When Mg2Cd4Se3Te3 (P3m1) (uniaxially strained by -1.6% along [11-20]) is calculated with DFT-PBEsol, the cell volume per atom is 30.3 A^3/atom.

We ran DFT-PBE on NiO (Fm-3m) (remark: doubtful) and found that its cell volume per atom is 9.0 A^3/atom. Experiment gives it a volume of 9.12 Å³/atom (diffraction).

When face-centered cubic Ti is calculated with DFT (LDA), the cell volume per atom is 16.1 A^3/atom. Measurements on Ti (P63/mmc) find a volume of 17.66 Å³/atom (diffraction).

When ordered Mg0.5Zn0.5O (P-4m2) (at p = 5 GPa) is calculated with DFT (LDA), the cell volume per atom is 11.2 A^3/atom.

When sodium gold chloride (NaAuCl2) (P3m1) is calculated with DFT-PBE, the cell volume per atom is 28.3 A^3/atom.

When indium gold oxide (InAuO) (Cmme) (at p = 3 GPa) is calculated with PBE+D3, the cell volume per atom is 19.2 A^3/atom.

We ran rigid-ion Morse (force field) on ordered MgZr0.5Ti0.5O3 (P4/mmm) and found that its cell volume per atom is 12.5 A^3/atom.

We ran DFT-PBEsol on iridium oxide (IrO2) (P42/mnm) ((110) biaxial strain, ε = -2%) and found that its cell volume per atom is 10.3 A^3/atom. In experiments on unstrained IrO2 (P42/mnm), the volume is 10.68 Å³/atom (diffraction).

We ran non-SCC DFTB (tight binding) on SiO2 (C2) and found that its cell volume per atom is 16.2 A^3/atom. Measurements on SiO2 (P3221) find a volume of 12.57 Å³/atom (diffraction).

When ordered In0.25Ga0.25Al0.5P (Pm) (uniaxially strained by +1.5% along [010]) is calculated with GFN1-xTB (tight binding), the cell volume per atom is 22.9 A^3/atom.

We ran DFT-r2SCAN on TaNbO4 (Pmmm) (-2.4% uniaxial strain along [010]) and found that its cell volume per atom is 11.7 A^3/atom.

We ran PET-OMat-S (machine-learned potential) on barium manganese nickel oxide (Ba2MnNiO6) (P4/mmm) (uniaxially strained by -0.5% along [110]) and found that its cell volume per atom is 13.2 A^3/atom.

We ran DFT-PBEsol on ordered KCl0.75Br0.25 (R-3m) and found that its cell volume per atom is 31.5 A^3/atom.

When ordered In0.5Ga0.5As0.5Sb0.5 (Pm) is calculated with PBE+D4, the cell volume per atom is 28.8 A^3/atom.

We ran DFT-PBE on Zr5C2N3 (R-3m) and found that its cell volume per atom is 12.5 A^3/atom.

When strontium lead niobium oxide (Sr2PbNbO6) (P4mm) is calculated with DFT-r2SCAN, the cell volume per atom is 15.3 A^3/atom.